Computed values

Calculations on MnFeAl4 (space group P4/mmm, No. 123) (without spin polarization) with r²SCAN yield a mean atomic volume of 12.7 Å^3/atom.

Calculations on CrVO4-type InPO4 with r²SCAN+rVV10 yield a mean atomic volume of 12.0 Å^3/atom. Experimentally, it has a volume of 11.75 Å³/atom (diffraction).

Calculations on Na2BaHg2O4 (space group P4/nbm) with r²SCAN yield a mean atomic volume of 19.4 Å^3/atom.

Calculations on Mn4FeCo3 (space group Immm) with r²SCAN yield a mean atomic volume of 12.1 Å^3/atom.